First-principles data

- polar orthorhombic (Pca21) ZrO2 with Sc on 6.25% of the cation sites and Nb on 6.25% of the cation sites, stress-free, one quasi-random Zr28Sc2Nb2O64 cell, uniform polarization reversal with the polar and spacer layers swapping roles: HSE06 on r²SCAN+rVV10 geometries (remark: another path to the same state is lower) calculated band-gap energy (at the transition state) 5.15 eV
- r-TiO2 (rutile phase), (110) film strained 50% of the way to the lattice of RhO2, space group Ima2: HSE06 on r²SCAN+rVV10 geometries (remark: not checked against measurements) calculated band-gap energy 3.39 eV
- tetragonal (P42/nmc) HfO2:Al with Al at a cation-site fraction of 6.25% and compensating V_O at an O-site fraction of 1.56%, stress-free, one quasi-random Hf30Al2O63 cell: LDA (remark: not checked against measurements; the tetragonal cell is distorted, and is tetragonal only on average) calculated band-gap energy (counting any defect levels) 4.14 eV
- polar orthorhombic (Pca21) ZrO2, (001) film at -1% biaxial strain, uniform polarization reversal with oxygen crossing the cation planes, through Pbcm: HSE06 on r²SCAN+rVV10 geometries calculated band-gap energy (at the transition state) 5.55 eV
- antipolar orthorhombic (Pbca) Hf0.5Zr0.5O2 with La on 6.25% of the cation sites and compensating vacancies on 1.56% of the O sites, clamped to the polar phase's (111) plane at -2% biaxial strain, in its own lowest orientation, one quasi-random Hf15Zr15La2O63 cell: HSE06 on r²SCAN+rVV10 geometries (remark: not checked against measurements) calculated band-gap energy (counting any defect levels) 5.03 eV
- zb-AlN:Ca,Ta with Ca on 16.7% and Ta on 8.33% of cation sites, stress-free, one quasi-random Al36Ca8Ta4N48 cell: HSE06 on r²SCAN+rVV10 geometries (remark: this method missed its lab check) calculated band-gap energy (counting any defect levels) 1.67 eV
- 3R-stacked bilayer WSe2 (AbA BcB), under a vertical pressure of 2 GPa, sites lettered from the bottom, anions in capitals: HSE06 on r²SCAN+rVV10 geometries (remark: not checked against measurements) calculated band-gap energy 1.74 eV
- gadolinium and niobium co-doped ZrO2, monoclinic P21/c polymorph, 3.12% and 3.12% of cation sites respectively, stress-free, one quasi-random Zr30GdNbO64 cell: LDA (remark: not checked against measurements; 4f levels left out) calculated band-gap energy (counting any defect levels) 3.13 eV
- rutile TiO2 supercell (8 formula units) with 5 Hf substituting for Ti, one quasi-random cell, stress-free, space group Imm2: LDA (remark: not checked against measurements) calculated band-gap energy 2.59 eV
- tetragonal (P42/nmc) ZrO2:Ba with Ba at a cation-site fraction of 6.25% and compensating V_O at an O-site fraction of 3.12%, clamped to the polar phase's (111) plane at +2% biaxial strain, in its own lowest orientation, one quasi-random Zr30Ba2O62 cell: PBEsol (remark: not checked against measurements; the tetragonal cell is distorted, and is tetragonal only on average) calculated band-gap energy (counting any defect levels) 3.63 eV
- rock-salt AlN doped with 8.33 at.% Sc (cation basis), stress-free, one quasi-random Al44Sc4N48 cell: PBEsol (remark: the same calculation in HSE06 missed its lab check) calculated band-gap energy (counting any defect levels) 2.62 eV
- bilayer of α-In2Se3-type Ga2S3 (fourfold side down) in AbBcA CbBaC stacking, sites lettered from the bottom, anions in capitals: HSE06 on r²SCAN+rVV10 geometries (remark: not checked against measurements) calculated band-gap energy 1.09 eV
- polar orthorhombic (Pca21) Hf0.5Zr0.5O2 with Gd on 6.25% of the cation sites and compensating vacancies on 1.56% of the O sites, clamped to the polar phase's (111) plane at -1% biaxial strain, in its own lowest orientation, one quasi-random Hf15Zr15Gd2O63 cell: r2SCAN (remark: not checked against measurements; 4f levels left out) calculated band-gap energy (counting any defect levels) 3.83 eV
- parallel bilayer of ZrS2 on H-MoTe2 in AbA BcA stacking, sites lettered from the bottom, anions in capitals, strained to a common lattice: HSE06 on r²SCAN+rVV10 geometries (remark: not checked against measurements) calculated band-gap energy 0.17 eV
- Sn-doped monoclinic HfO2 (P21/c) with 37.5% of cation sites substituted, stress-free, one quasi-random Hf20Sn12O64 cell: LDA (remark: not checked against measurements; the monoclinic phase is strongly distorted) calculated band-gap energy (counting any defect levels) 3.03 eV
- the 180° domain wall on (100) in polar orthorhombic (Pca21) Hf0.5Zr0.5O2, with the tetragonal pattern kept and the polar layers in register, cations ordered in planes that alternate along c: r²SCAN+rVV10 (remark: not checked against measurements) calculated band-gap energy (of a single domain, on the supercell's k-mesh) 4.51 eV, calculated band-gap energy (with the walls, on the supercell's k-mesh) 4.22 eV, valence band maximum relative to that of a single domain 0.17 eV, CBO relative to a single domain -0.12 eV
- HfO2 in the tetragonal P42/nmc phase with 3.12% anion-site N substitution and compensating vacancies on 1.56% of the O sites, stress-free, Hf32O61N2 cell: r2SCAN (remark: not checked against measurements; the tetragonal cell is distorted, and is tetragonal only on average) calculated band-gap energy (counting any defect levels) 4.39 eV
- wurtzite AlN with Mg on 16.7% of the cation sites and Ta on 8.33% of the cation sites, (0001) film at -1% biaxial strain, one quasi-random Al36Mg8Ta4N48 cell: HSE06 on r²SCAN+rVV10 geometries (remark: this method missed its lab check) calculated band-gap energy (counting any defect levels) 3.06 eV
- rutile TiO2 supercell (8 formula units) with 1 Al and 1 Ta substituting for Ti atoms, lowest arrangement found, (110) film clamped to the lattice of RuO2, space group Cm: HSE06 on r²SCAN+rVV10 geometries (remark: not checked against measurements; for one orientation of the dopants) calculated band-gap energy 3.64 eV
- orthorhombic PSi: optB88-vdW//rev-vdW-DF2 (remark: on a k-mesh that can miss the band edges) calculated band-gap energy 1.25 eV [observed: band gap = 1.71 eV]
- perovskite SrTiO3, (110) film clamped to the lattice of SrMoO3, space group P1: DD-PBE0 on r²SCAN+rVV10 geometries (remark: not checked against measurements; its symmetry isn't settled) calculated band-gap energy 3.64 eV
- wurtzite AlN with Zn on 18.8% of the cation sites and compensating vacancies on 6.25% of the N sites, stress-free, one quasi-random Al39Zn9N45 cell, uniform polarization reversal through the layered hexagonal structure: HSE06 on r²SCAN+rVV10 geometries calculated band-gap energy (at the transition state) 1.48 eV
- HfO2 in the monoclinic P21/c structure, Sn content 3.12% of cation sites, uncompensated oxygen-vacancy content 3.12% of oxygen sites, stress-free, one quasi-random Hf31SnO62 cell: PBEsol (remark: not checked against measurements) calculated band-gap energy (counting any defect levels) 1.73 eV
- rutile-structured TiO2 with Al-for-Ti and F-for-O substitutions (1 and 1, respectively, per 8-f.u. supercell), lowest arrangement found, stress-free, space group Cm: DD-PBE0 on r²SCAN+rVV10 geometries (remark: not checked against measurements) calculated band-gap energy 3.45 eV
- bilayer van der Waals heterostructure of HfS2 on GaS in the antiparallel AbbA CbA configuration, sites lettered from the bottom, anions in capitals, strained to a common lattice: rev-vdW-DF2 with spin-orbit coupling (remark: not checked against measurements) calculated band-gap energy 0.93 eV
- zinc blende AlN with Mg on 4.17% of the cation sites and Zr on 4.17% of the cation sites, stress-free, one quasi-random Al44Mg2Zr2N48 cell: LDA (remark: the same calculation in HSE06 missed its lab check) calculated band-gap energy (counting any defect levels) 2.22 eV
- layered hexagonal phase of GaN containing magnesium at 4.17% and titanium at 4.17% of the cation sites, constrained to stay flat, stress-free, one quasi-random Ga44Mg2Ti2N48 cell: HSE06 on r²SCAN+rVV10 geometries (remark: this method missed its lab check) calculated band-gap energy (counting any defect levels) 2.81 eV
- a (001) superlattice of rutile TiO2 and ZrO2, 3 and 3 cation planes in turn, stress-free, space group Amm2: HSE06 on r²SCAN+rVV10 geometries (remark: not checked against measurements) calculated band-gap energy 3.88 eV
- an α-In2Se3-type monolayer of In2Se3, at -1% biaxial strain, relaxed from a polar start, fourfold metal below and sixfold above: PBEsol with spin-orbit coupling (remark: not checked against measurements; another form is lower than the polar one) calculated band-gap energy 0.77 eV
- monoclinic Hf0.5Zr0.5O2 (P21/c), clamped to the polar phase's (111) plane at +3% biaxial strain, in its own lowest orientation, one quasi-random Hf16Zr16O64 cell: r²SCAN+rVV10 (remark: not checked against measurements) calculated band-gap energy 4.52 eV
- layered hexagonal (held flat) GaN with Lu on 8.33% of the cation sites, stress-free, one quasi-random Ga44Lu4N48 cell: HSE06 on r²SCAN+rVV10 geometries (remark: this method missed its lab check) calculated band-gap energy (counting any defect levels) 2.61 eV
- rutile TiO2 supercell (16 formula units) with 1 Al and 1 Sb substituting for Ti atoms, lowest arrangement found, stress-free, space group Fmm2: LDA (remark: not checked against measurements) calculated band-gap energy 1.76 eV